Crystal	Symmetry	System	Method	Remark	Result	expt.
GaYZn	P63mc, #186	-	hybrid DFT (HSE06)	-	bulk modulus B 77 GPa	-
zinc blende magnesium telluride	-	(001) plane strained biaxially by +1.6%, remaining dimensions unchanged	PET-OMat-S (machine-learned potential)	-	strain-induced change in total energy 3.497 meV/atom; average in-plane stress (tensile positive) 1.054 GPa	-
Ce3CrN	Pm-3m, #221	using the Ce3AlN cell parameters	DFT (r2SCAN)	doubtful	lowest zone-centre optic mode frequency (negative when imaginary) 57.12 cm⁻¹	-
HgMg4S5	I-4m2, #119	-	r2SCAN+D4	-	mean atomic volume 23 A^3/atom	-
CuNi3	I4/mmm, #139	-	DFT (r2SCAN)	without LO-TO splitting	ω_max(Γ) 294 cm⁻¹	-
Al3AsP2	I-4m2, #119	2 GPa	hybrid DFT (HSE06)	-	calculated electronic band gap 2.1 eV	-
SrHOBr	P63mc	on the lattice of SrHOCl	DFT (r2SCAN)	-	average nearest-neighbor distance 1.803 Å; ⟨d⟩ from the Br site to its 13 NNs 3.186 Å	-
BrClIRb3	Imm2, #44	-	r2SCAN+D3(BJ)-ATM	-	⟨ε_∞⟩ 2.475; directionally averaged long-wavelength refractive index 1.573	-
GeMoP	P4/nmm, #129	-	PET-MAD-S 1.6 (machine-learned potential)	-	mean atomic volume 15 A^3/atom	-
AuBrS2	C2221, #20	-	BEEF-vdW	-	formation energy -0.2 eV atom⁻¹	-
C5MoNb2W2	P3m1, #156	-	rSCAN	-	average DOS within approximately ±0.2 eV of the Fermi level 0.408 states/eV per atom	-
BaRh	P63/mmc, #194	-	hybrid DFT (HSE06)	-	average DOS within approximately ±0.2 eV of the Fermi level 0.424 states/eV per atom; mean Fermi velocity ⟨v_F⟩ 7.170 10⁵ m/s; VRH shear modulus G 15.91 GPa; isotropic Young's modulus in the Voigt–Reuss–Hill (VRH) scheme 43.00 GPa; C11 61.22 GPa; C12 31.63 GPa	-
Cu3Ti	P63/mmc, #194	-	DFT (PBEsol)	-	formation energy 0.0 eV atom⁻¹	-
Ga3V	I4/mmm, #139	-	hybrid DFT (HSE06)	-	mean atomic volume 14 A^3/atom	-
AuIn2Rh	P4/mmm, #123	-	optB86b-vdW	doubtful: it includes the strain energy of another functional's geometry	formation energy -0.2 eV atom⁻¹	-
AlNi	R-3m, #166	-	DFT (LDA)	-	mean atomic volume 12 A^3/atom	AlNi (Pm-3m): volume 11.96 Å³/atom (diffraction)
SnHfSiGeO7	P1	-	HSE03	without LO-TO splitting	ω_max(Γ) 960 cm⁻¹	-
Bi3CsMg4	P4/mmm, #123	-	PBEsol+D3(BJ)	-	electron effective mass m* 0.31 m0	-
Cu2CdGeSe2Te2	Fmm2	-	PET-MAD-S 1.6 (machine-learned potential)	-	formation energy -0.3 eV atom⁻¹	-
MnNb2Rh3	P4/mmm, #123	-	r2SCAN+rVV10	not the ground state	formation energy -0.4 eV atom⁻¹	-
AlNbRu	P-6m2, #187	-	DFT (r2SCAN)	-	formation energy -0.3 eV atom⁻¹	-
Ru6Zn4SiGe	C2/m	-	optB88-vdW	doubtful: it includes the strain energy of another functional's geometry	ΔE_mix vs. Cmmm Ru3Zn2Si and Cmmm Ru3Zn2Ge 2.169 meV/atom	-
NaRhCl6	R-3	-	WC	-	lowest zone-centre optic mode frequency (negative when imaginary) 86.13 cm⁻¹	-
VO (vanadium monoxide)	P4/nmm, #129	+0.75% [100]/[001] shear strain	DFT (r2SCAN)	-	lowest zone-centre optic mode frequency (negative when imaginary) 117.6 cm⁻¹	-